Na5Mg [P-62m] by PBE+D4 => density of electronic states g(E) within roughly 0.4 eV on either side of the Fermi level 0.460 states/eV per atom
InYN₂ [P3m1] by MACE-MPA-0 (machine-learned potential) => cell volume per atom 17 Å³/atom
CuBa₂O₂I [R3̄m] by HSE06 hybrid DFT => theoretical E_g^dir 3.759 eV
NaNCO [R3m], (0001) biaxial strain, ε = -1% by HSE06@PBE => theoretical band-gap energy 6.0 eV
HgZn₂SeTe₂ [I4̄m2] by PBE+D3 => enthalpy of formation -0.5 eV/atom
ZnCd₂SeTe₂ [I4̄m2] by PET-OMat-S (machine-learned potential) => elastic modulus C44 21.91 GPa, Hill-averaged Poisson ratio 0.325, polycrystalline P-wave velocity 3.333 km/s, aggregate shear-wave velocity V_S 1.698 km/s, elastic-constant Debye temperature T_D 178.7 K
layered RhLiO₂ by DFT (PBEsol) => ε_s 23
lithium borocarbide (LiBC) [P6₃/mmc], external pressure of 12 GPa by DFT (PBEsol) => wavenumber of the lowest-lying optical phonon at the Brillouin zone centre (negative if imaginary) 211.6 1/cm, direction-averaged lattice contribution to the thermal conductivity at 300 K 105.4 W/(m·K), lattice thermal conductivity perpendicular to the c axis at 300 K 143.2 W/(m·K), κ_L along the c axis at 300 K 29.74 W/(m·K), directionally averaged lattice thermal conductivity at 300 K without isotope scattering 124.7 W/(m·K)
W₂Ta [P3̄m1] by r2SCAN meta-GGA => enthalpy of formation -0.1 eV/atom
zinc-blende cadmium telluride [F4̄3m], (001) biaxial strain, ε = +1% by RPBE => directionally averaged hole effective mass (harmonic mean) 0.159 m0 [lab value: unstrained CdTe (F-43m): hole mass 0.63 m_e]
zinc-blende ZnTe, (001) biaxial strain, ε = -1.5% by r2SCAN meta-GGA => cell volume per atom 28 Å³/atom [lab value: unstrained ZnTe (F-43m): volume 28.22 Å³/atom (diffraction)]
NiMoWAl [F4̄3m] by DFT (PBEsol) => density of electronic states g(E) within roughly 0.2 eV on either side of the Fermi level 0.833 states/eV per atom, mean Fermi velocity ⟨v_F⟩ 3.081 10⁵ m/s, shear modulus (VRH average) 68.04 GPa, Young's modulus E in the Hill approximation 185.5 GPa, elastic modulus C11 277.7 GPa, elastic modulus C12 200.7 GPa
AlNbWC [P6̄m2] by SevenNet-l3i5 (machine-learned potential) => enthalpy of formation -0.3 eV/atom
Ta2CuAl [P4/mmm] by DFT (PBEsol) (remark: without LO-TO splitting) => highest-frequency Γ mode without LO–TO splitting 309 1/cm
Ga₂IrLi [Fm3̄m], external pressure of 3 GPa by DFT (PBEsol) (remark: without LO-TO splitting) => highest-frequency Γ mode without LO–TO splitting 395 1/cm
tetragonal germanium dioxide, (001) biaxial strain, ε = +1.5% by GW (G0W0@PBEsol) => theoretical E_g^dir 3.469 eV [lab value: unstrained GeO2 (rutile, P42/mnm): band gap 4.68 eV (10 K, optical absorption)]